DFT results

According to SCAN+rVV10, a nanosheet of Hf4S5SeTe2 in Pm (2 layers) (remark: doubtful) has an ionization energy of 5.08 eV.
According to DFT-r2SCAN, a nickel substitutional on arsenic in Sr5BiAs2 in Fmmm (1 in 8) (remark: doubtful: the cells may be in different spin or electronic states, so their differences needn't come from the stated change) has a ΔE_sub of 3.38 eV.
At the DFT-HSE06 level, a (100)-oriented In4GaNAs4 surface in I-4 (18.2 Å film) shows a calculated min. direct gap of 1.059 eV.
At the r2SCAN+rVV10 level, Y2MgZn23 in Cm shows a density of states within about 0.4 eV of the Fermi energy of 0.208 states/eV per atom.
According to GAM, a (11-20)-oriented KZnP surface in P6_3/mmc (6.1 Å film) has a CBM depth below vacuum of 2.81 eV.
At the DFT-r2SCAN level, a (0001)-oriented Mn surface in R-3m (9.9 Å film) (remark: doubtful: it includes the strain energy of another functional's geometry) shows a surface energy of 2.88 J m⁻².
According to MS1, a nanosheet of NiSe2 has a CBM depth below vacuum of 4.74 eV.
At the DFT-PBEsol level, CsK5S6 in Amm2 (remark: doubtful) shows a harmonic average of the effective mass of holes over crystal directions of 2.776 m0.
According to DFT-r2SCAN, RbNiBr3 in P6_3/mmc (remark: not the ground state) has an a of 7.375 Å and a unit-cell edge length c of 6.230 Å. Measurements on it find a = 7.268, c = 6.208 Å (diffraction).
According to r2SCAN+rVV10, a (110)-oriented Zr4VN4 surface in I4/m (9.8 Å film) has a work function of 2.68 eV.
According to PET-OMat-S (machine-learned potential), a (100)-oriented FeCo2Pt surface in I-4m2 (7.2 Å film) has a surface energy of 2.32 J m⁻².
According to r2SCAN+rVV10, a neutral vacant zinc site (site 2 of 4) in IrCoZn6 in Pmm2 (32-atom cell) has a density of states within about 0.4 eV of the Fermi energy of 0.403 states/eV per atom.